Cu<sub>2</sub>Ti<sub>2</sub>O<sub>5</sub> in #8 was studied in DFT (r2SCAN), where its volume equals 12.6 Å³/atom.
alpha-PbO2-type magnesium fluoride (spin-restricted) was studied in r²SCAN+rVV10, where its volume equals 10.6 Å³/atom. As measured, MgF2 (P42/mnm) has a volume of 10.88 Å³/atom (diffraction).